Compound & Symmetry & System & Functional & Remark & Result & experiment \\
\hline
Li2HgGeS2Te2 & Fmm2 & - & r²SCAN & without LO-TO splitting & top zone-centre optical mode 397 cm-1 & - \\
YRh2NiB & P4/mmm & - & HSE & - & formation energy from the elements -0.89 eV/atom & - \\
Mo$_4$Hf & No. 166 & - & r²SCAN & - & N(E) within ~0.2 eV of E$_F$ 0.473 states/eV per atom & - \\
MgLuPt2Al2 & P-3m1 & on the lattice of MgLaPt2Al2 & r²SCAN & - & ρλ product along [001] 16.07 10⁻¹⁶ Ω m² & - \\
ZrSe$_3$ & No. 11 & uniaxially strained by +2% along [010], zero transverse strain & GFN1-xTB (tight binding) & - & frequency of the lowest Γ-point optical mode (negative values denote imaginary frequencies) 44.46 cm-1 & - \\
AlZrN$_2$ & No. 141 & - & PET-OMat-S (machine-learned potential) & - & bulk modulus 238 GPa & - \\
Al$_5$Ag$_3$ & No. 10 & - & EAM (force field) & doubtful: it relaxed to a cell whose proportions differ from the given one's by over 8% & shear modulus (VRH average) 29.16 GPa; isotropic Young's modulus in the Voigt–Reuss–Hill (VRH) scheme 79.81 GPa; ν$_{VRH}$ 0.369; longitudinal wave velocity of the polycrystalline aggregate 4.954 km/s; isotropic aggregate V$_S$ 2.259 km/s; Debye temperature Θ$_D$ from the average sound velocity 296.8 K & - \\
Nb$_2$W$_3$Ta & No. 35 & - & SOGGA & - & formation energy from the elements -0.03 eV/atom & - \\
Y3Sc3RhSi2 & P-62m & - & vdW-DF3-opt2 & - & formation energy from the elements -0.69 eV/atom & - \\
AgCu$_3$Cl$_4$ & No. 121 & - & OFR2 & - & hole effective mass (harmonic mean over directions) 0.767 m_0 & - \\
Sc$_3$Cu$_3$SiSe$_8$ & No. 81 & - & HSE & - & theoretical E$_g$ (direct) 2.531 eV & - \\
SnAgP & No. 160 & - & SOGGA & - & formation energy from the elements 0.14 eV/atom & - \\
SnCu$_2$S$_3$ & No. 9 & -1% uniaxial strain parallel to [001] & MACE-MPA-0+D3(BJ) (machine-learned potential) & - & volume per atom 19.4 Å³/atom & unstrained SnCu2S3 (Cc): volume 20.06 Å³/atom (293 K, diffraction) \\
PdSi2 & Fm-3m & - & HSE & - & N(E) within ~0.2 eV of E$_F$ 0.252 states/eV per atom; average Fermi velocity 8.957 10⁵ m/s & - \\
Ga$_2$AlCo$_4$Ge & No. 47 & - & HSE & - & N(E) within ~0.4 eV of E$_F$ 0.296 states/eV per atom; near-E$_F$ spin polarization -15.81 %; largest local magnetic moment (spin contribution) 1.072 μB & - \\
MgCdSnSeS2 & Cm & - & GGA-PBEsol & - & hole effective mass (harmonic mean over directions) 0.476 m_0; shear modulus (VRH average) 30.84 GPa; isotropic Young's modulus in the Voigt–Reuss–Hill (VRH) scheme 80.51 GPa; Γ-point frequency of the computational cell's topmost phonon branch 274.8 cm-1; enthalpy of mixing ΔH$_{mix}$ from the P3m1 end members MgCdSnS$_3$ and MgCdSnSe$_3$ 5.797 meV per atom; ν$_{VRH}$ 0.305 & - \\
Ca$_4$RbKCs$_2$Sb$_4$ & No. 107 & uniaxially strained by -1.5% along [100], zero transverse strain & r²SCAN+D4 & - & average electronic part of the relative permittivity 5.509; n$_{avg}$ (long-wavelength limit, mean over directions) 2.347 & - \\
Sc$_6$Y$_2$C & No. 225 & - & HSE & - & N(E) within ~0.2 eV of E$_F$ 1.157 states/eV per atom & - \\
Fe$_2$Na$_2$OSe$_2$ & No. 139 & - & r²SCAN & - & volume per atom 17.4 Å³/atom & - \\
bcc Li & - & -2.4% uniaxial strain parallel to [001] & PET-OMAD-S (machine-learned potential) & - & volume per atom 20.2 Å³/atom & unstrained Li (Im-3m): volume 21.61 Å³/atom (293 K, diffraction) \\
Cu2InGaSe4 & I-4 & - & r²SCAN & - & ε$_s$ 10.3 & - \\
CaSrF$_2$ & No. 166 & - & WC & - & N(E) within ~0.2 eV of E$_F$ 0.246 states/eV per atom & - \\
W$_3$Ta & No. 71 & (001)-plane biaxial strain: +2% & GGA-PBEsol & without LO-TO splitting & top zone-centre optical mode 211 cm-1 & - \\
Ba$_2$GeSe$_4$ & No. 40 & (001)-plane biaxial strain: -2.4% & r²SCAN & without LO-TO splitting & top zone-centre optical mode 280 cm-1 & - \\
Ag$_2$AuZr & No. 139 & - & HISS & - & N(E) within ~0.2 eV of E$_F$ 0.429 states/eV per atom; average Fermi velocity 5.395 10⁵ m/s & - \\
K$_2$SeS & No. 186 & (0001)-plane biaxial strain: +3% & HSE & - & theoretical E$_g$ (direct) 2.226 eV & - \\
CoTa$_4$Si & No. 97 & +0.8% uniaxial strain parallel to [110] & r²SCAN & - & length of lattice vector a 6.173 angstrom; length of lattice vector c 4.962 angstrom; mass per unit volume 14.24 g/cm^3; mean nearest-neighbour (NN) spacing 2.580 angstrom; shortest Co–neighbor distance in the first coordination shell 2.481 angstrom; first-shell Co bond distance (max.) 2.637 angstrom & - \\
Mg2GeSe4 & Fd-3m & at 1.5 GPa & BLYP & - & theoretical energy band gap 0.00 eV & Mg2GeSe4 (orthorhombic, Pnma) at ambient pressure: band gap 2.02 eV (single crystal) \\
KCs$_2$At$_3$ & No. 164 & - & DFT-LDA & without LO-TO splitting & top zone-centre optical mode 115 cm-1 & - \\
MgTi$_2$ & No. 63 & in the Ti$_2$In lattice & PET-MAD-S 1.6 (machine-learned potential) & - & frequency of the lowest Γ-point optical mode (negative values denote imaginary frequencies) 69.73 cm-1 & - \\
MgB$_2$GeN$_4$ & No. 121 & - & r²SCAN & - & volume per atom 8.5 Å³/atom & - \\
InZn$_2$Ca$_2$ & No. 71 & - & GGA-PBEsol & - & frequency of the lowest Γ-point optical mode (negative values denote imaginary frequencies) 74.15 cm-1 & - \\